Simulation summary

Formula  Symmetry  Functional  Remark  Average volume per atom [A^3/atom]  expt.
Sn<sub>5</sub>Si  #36  GGA-PBEsol  -  34.7  -
Bi<sub>2</sub>La<sub>8</sub>As<sub>3</sub>PTe<sub>2</sub>  #12  HSE06 hybrid DFT  -  31.8  -
Ni<sub>3</sub>CoZr<sub>2</sub>Ge<sub>3</sub>  #38  HSE12s  -  14.0  -
CuAu<sub>3</sub>Mg<sub>4</sub>  #166  EAM (force field)  -  18.7  -
Rb5AuO2Te  P4/mmm  PBEsol+D3(BJ)  -  31.4  -
Hg3As2Cl2  P-1  HSE06+D3  -  29.7  -
Ta<sub>5</sub>Sb  #10  SevenNet-l3i5 (machine-learned potential)  doubtful: it relaxed to a cell whose proportions differ from the given one's by over 8%  18.7  -
AuZr<sub>8</sub>  #139  PET-MAD-S 1.6 (machine-learned potential)  doubtful: it relaxed to a cell whose proportions differ from the given one's by over 8%  22.2  -
stannite-type SnHgCu<sub>2</sub>Se<sub>4</sub>  -  HSE06 hybrid DFT  -  24.9  volume = 24.25 Å³/atom (diffraction)
BaSrTiMnSe6  P3m1  LAK  -  26.8  -
H<sub>2</sub>HgNBr  #51  HSE06+D3  -  16.6  -
Pd<sub>2</sub>CoSe<sub>4</sub>  #12  GGA-PBEsol  -  17.4  -
Au<sub>3</sub>Ca<sub>2</sub>Sr  #123  PET-MAD-S 1.6 (machine-learned potential)  -  24.9  -
In<sub>3</sub>Pd<sub>2</sub>PtY<sub>3</sub>  #189  r2SCAN meta-GGA  -  21.8  -
CoAuO<sub>2</sub>  #194  GGA-PBEsol  -  10.8  -
Bi<sub>2</sub>CuY  #129  PET-MAD-S 1.6 (machine-learned potential)  -  24.7  -
La<sub>2</sub>Mg  #63  MACE-MPA-0 (machine-learned potential)  -  32.9  -
Al<sub>3</sub>InAs<sub>2</sub>Sb<sub>2</sub>  #156  r2SCAN meta-GGA  -  27.4  -
ZnSc2SnN4  Pm  GGA-PBEsol  -  13.8  -
AuNiSr<sub>3</sub>  #12  r2SCAN meta-GGA  -  34.8  -
beta-cobalt  -  GGA-PBEsol  -  10.4  volume = 11.17 Å³/atom (diffraction)
AlZnY<sub>2</sub>  #225  r2SCAN meta-GGA  -  23.2  -
CsPb2Cl5  Immm  HSE06 hybrid DFT  -  31.9  CsPb2Cl5 (I4/mcm): volume = 30.19 Å³/atom (223 K, diffraction)
Mo<sub>2</sub>Nb<sub>4</sub>Si<sub>3</sub>Ge  #38  r2SCAN meta-GGA  -  15.5  -
SnRhIrLaP  #129  r2SCAN+SOC  -  18.9  -
WCo<sub>2</sub>Ge<sub>2</sub>  #69  GGA-PBEsol  -  13.2  -
W2Ru6Si3Ge  I4mm  PET-OMat-S (machine-learned potential)  -  13.6  -
ordered MgSe<sub>0.2</sub>Te<sub>0.8</sub>  #119  PET-OMat-S+D3(BJ) (machine-learned potential)  -  31.5  -
magnesium molybdate  #125  HSE06 hybrid DFT  -  10.7  MgMoO4 (C2/m): volume = 13.23 Å³/atom (293 K, diffraction)
MnBa<sub>2</sub>N<sub>4</sub>  #69  SevenNet-l3i5 (machine-learned potential)  -  16.4  -
RbVBr3  P63/mmc  GGA-PBEsol  -  29.4  volume = 29.85 Å³/atom (diffraction)
AlTiZrSc  #129  r2SCAN+SOC  -  19.7  -